Crystal, Space group, System, Theory, Remark, Result, lab value
orthorhombic Cd3ZnTe2Se2, Cmm2, "As(Se) center, As doping level: 12.5%", PBE+D3(BJ), -, computed widest gap near the Fermi level 0.765 eV; computed gap between filled and empty levels 0.000 eV, -
trigonal Zr3CN2 (10-10), P-3m1, 5.6 Å slab, DFT (LDA), -, density of states within about 0.2 eV of the Fermi level 0.513 states/eV per atom, -
3R-MoS2, R3m, "sheet, 5 layers", r²SCAN+rVV10, doubtful, ionization energy 5.6 eV, "MoS2 (2H monolayer, P63/mmc): ionisation energy = 6.02 eV (monolayer, UPS)"
stishovite (SiO2), P42/mnm, "neutral O vacancy, 24-atom cell", HSE06@PBE, -, computed widest gap near the Fermi level 4.829 eV; computed gap between filled and empty levels 4.829 eV, "undoped SiO2 (P42/mnm): optical gap = 8.75 eV (single crystal, 290 K, optical absorption threshold)"
monoclinic Ge2STe (010), Cm, 6.0 Å slab, DFT-PBEsol, -, ionization energy 4.8 eV, -
CdI2-type PtO2, -, "two-dimensional structure, thickness of 4 layers", r²SCAN+D3(BJ), -, cleavage energy 0.5 J/m2, -
monoclinic In5N2P3, Cm, "Ru(In) center (site 4 of 5), substitution level 1/15", DFT-PBEsol, -, substitution energy 0.2 eV, -
tetragonal Ag9InSnSb, P4mm, "neutral V(Ag) center (next to 8 Ag, 2 In and 2 Sn), 24-atom supercell", DFT-PBE, -, density of states within about 0.4 eV of the Fermi level 0.339 states/eV per atom, -
rhombohedral GaAlNAs (11-20), R3m, 7.1 Å slab, DFT-PBEsol, -, ionization energy 5.0 eV, -
monoclinic InGa2PSb2, Cm, -, DFT (LDA), -, volume 27 Å³/atom, -
tetragonal Ta2WRu (110), P4/mmm, 9.0 Å slab, WC, doubtful: it includes the strain energy of another functional's geometry, surface energy 3.2 J/m2, -
rhombohedral GeBi2S2Te2, R3m, "two-dimensional structure, thickness of 2 layers", HSEsol, -, computed smallest direct gap 0.783 eV, -
monoclinic Pt4GeSi, C2/m, "Ga(Si) center, substitution level 1/4", DFT-PBE, -, substitution energy 0.6 eV, -
zinc-blende InP, F-43m, "Ga substituting for In, 1 in 16", HSE06@PBE, -, computed widest gap near the Fermi level 1.523 eV; computed gap between filled and empty levels 1.523 eV, undoped InP (F-43m): band gap = 1.3 eV (300 K)
trigonal In2GaPAs2, P3m1, -, DFT-PBEsol, -, volume 25 Å³/atom, -
monoclinic Ba3PbS2O10, Cm, -, DFT-PBEsol, -, hole mass (harmonic mean over directions) 2.331 m_e, -
rhombohedral LaOF, R-3m, -, WC, -, computed band gap 4.3 eV, -
CdHgZn2S4, P3m1, -, DFT-PBE, -, bulk modulus 59 GPa, -
triclinic Mg5Zn2O7, P-1, "neutral Zn(Mg) center (site 3 of 3), 28-atom host supercell, chemical potentials taken from the elemental phases", MACE-MPA-0 (machine-learned potential), -, formation energy 2.8 eV, -
orthorhombic SnGe2N4, Imma, -, r²SCAN+D3(BJ), doubtful: it includes the strain energy of another functional's geometry, formation energy -0.1 eV/atom, -
Pd3PtS4, Fmmm, -, MACE-MPA-0 (machine-learned potential), -, volume 19 Å³/atom, -
Sc2InGaO6, R3, -, DFT (LDA), -, mean electron effective mass 0.43 m_e, -
BN, P-6m2, "sheet, 3 layers", PBE0@PBE, -, electron affinity 0.5 eV, "BN (cubic, F-43m): electron affinity = -0.3 eV"
TaWSi2C4, P3m1, "B substituting for C (next to 3 Si and 1 Ta), 1 in 16", DFT-r2SCAN, -, substitution energy 1.3 eV, -